DFT results

## Ba₆InBiSb [No. 174]
r²SCAN results
calculated bandgap energy: 0.00 eV

## W₃B₄ [No. 71]
r²SCAN results
enthalpy of formation: -0.25 eV atom⁻¹

## Cu₂AuTe₆ [No. 162]
PET-OMat-S (machine-learned potential) results
remark: without LO-TO splitting
ω_max(Γ): 150 1/cm

## CuIn₂Bi [No. 160]
WC results
atomic volume: 24.4 Å³/atom

## KFeO3 [R-3]
r²SCAN results
calculated bandgap energy: 1.41 eV

## Y₂GeO₅ [No. 15]
HSE06 results
calculated min. direct gap: 5.844 eV

## AlNbO₄ [No. 18], +0.5% biaxial strain in the (100) plane
PBEsol results
atomic volume: 10.2 Å³/atom

## C₂H₆Zn [No. 14]
HSE06+D3 results
remark: doubtful: two programs disagree under rVV10
cell length a: 3.979 angstrom
unit cell dimension c: 7.581 angstrom
experiment: a = 7.457 Å (single crystal, 150 K, single-crystal X-ray diffraction, on the paper's own axes)

## C10H8P3O6V [C2]
N12 results
remark: doubtful
harmonic average of the effective mass of holes over crystal directions: 5.276 m_e

## Na₂ZnSnSe₄ [No. 121], at 2 GPa
DD-RSH-CAM results
calculated bandgap energy: 2.70 eV

## In5AlP4Sb2 [P3m1]
r²SCAN results
atomic volume: 27.7 Å³/atom

## Pb₃SnS₄ [No. 221]
PET-MAD-S 1.6 (machine-learned potential) results
G_VRH: 27.98 GPa
isotropic Young's modulus in the Voigt–Reuss–Hill (VRH) scheme: 72.09 GPa
elastic stiffness constant C11: 131.5 GPa
elastic stiffness constant C12: 19.32 GPa
elastic stiffness constant C44: 16.87 GPa
polycrystalline Poisson's ratio ν (Hill average): 0.288